Simulation summary

| crystal | space group | functional | bulk elastic modulus [GPa] | lab value |
|---|---|---|---|---|
| LiSbS<sub>3</sub> | R3c | PET-OMAD-S (machine-learned potential) | 49 | - |
| tetragonal LaC<sub>2</sub> | I4/mmm | PET-OMat-S (machine-learned potential) | 90 | bulk modulus = 76.3 GPa (tetragonal CaC2-type, 300 K, synchrotron powder XRD in diamond anvil cell) |
| InGa<sub>3</sub>S<sub>4</sub> | P3m1 | PBE+D3(BJ) | 34 | - |
| ZrGeO<sub>4</sub> | Cmmm | SevenNet-l3i5 (machine-learned potential) | 204 | ZrGeO4 (I41/a): bulk modulus = 238 GPa |